Simulation summary

SrBa3O4 (Pm-3m), +4.5% shear strain between [110] and [001] by ωB97X => calculated Eg^dir 8.359 eV
Pt2Ta (Immm), at 12 GPa by HSE06 => calculated VBM–CBM gap 0.00 eV
W6MoRh (Cmmm) by HSE06 => calculated VBM–CBM gap 0.00 eV
Na3SrCa2AsSb2 (Amm2) by HSE06 => ρ 3.600 g cm⁻³, mean nearest-neighbour (NN) spacing 3.073 Å, length of lattice vector a 4.660 Å, b-axis length 13.91 Å, c 7.901 Å, average distance from Sr to its 11 nearest neighbors 3.537 Å
BaRhGe3 (I4mm) by HSE06 (remark: doubtful: it includes the strain energy of another functional's geometry) => formation energy from the elements -0.63 eV per atom
reidite (ZrSiO4) (I41/a), +1.6% biaxial strain in the (001) plane by GGA-PBEsol => average volume per atom 9.9 A^3/atom [experiment: unstrained ZrSiO4 (I41/a): volume 10.09 Å³/atom (diffraction)]
PtSiS (Pca21), at 15 GPa by r²SCAN (remark: without LO-TO splitting) => top zone-centre optical mode 497 cm-1
Mn3CrMo2 (R-3m) by vdW-DF-cx => D(E) averaged from about 0.2 eV below to about 0.2 eV above EF 1.492 states/eV per atom
SnZrO4 (Cmmm) by HISS => lowest optical phonon frequency at Γ (imaginary shown as negative) 138.4 cm-1
L12 Rh3Nb, -3% biaxial strain in the (111) plane by GGA-PBEsol => calculated VBM–CBM gap 0.00 eV
NiIr2Sc3 (Cmmm) by r²SCAN => average volume per atom 16.3 A^3/atom
Mg2Ba2SeS3 (Pmm2) by LDA => calculated VBM–CBM gap 1.84 eV
Cs2K2Mg4SbAs3 (I4mm) by HSE06 => formation energy from the elements -0.73 eV per atom
BeSe (P4/nmm), +1% uniaxial strain along [100] by rVV10 (remark: without LO-TO splitting) => top zone-centre optical mode 586 cm-1 [experiment: BeSe (F-43m): highest zone-centre phonon 501 cm⁻¹ (film, Raman scattering)]
LuO3 (Cmcm), +1% biaxial strain in the (001) plane by r²SCAN => lowest optical phonon frequency at Γ (imaginary shown as negative) -271.9 cm-1
InGeSb (P63mc) by r²SCAN => D(E) averaged from about 0.2 eV below to about 0.2 eV above EF 0.399 states/eV per atom
Mo3STe5 (P3m1) by r2SCAN+rVV10 => ρ 7.256 g cm⁻³, mean nearest-neighbour (NN) spacing 2.663 Å, length of lattice vector a 3.467 Å, c 21.06 Å, average Mo-site bond length (first coordination sphere) 2.665 Å
H6S2IBr (R3m) by HSE06+D3 => average volume per atom 17.5 A^3/atom
FeCsF6 (R-3m) by GGA-PBEsol (remark: doubtful) => CBM effective mass 5.49 m_e
Ga2Ir3B (Pmm2) by GGA-PBEsol (remark: without LO-TO splitting) => top zone-centre optical mode 624 cm-1
AlSbAs2 (Cm) by GGA-PBEsol => compression modulus 69 GPa
NiCo2Mo3 (P-6m2), on the lattice of Mo3Ru2Ni by GGA-PBEsol => calculated VBM–CBM gap 0.00 eV
RbLiBr2 (P4/nmm) by LDA => harmonic mean of the directional hole effective masses 0.727 m_e
InAsS (P21/m) by SCAN+rVV10 => average volume per atom 21.7 A^3/atom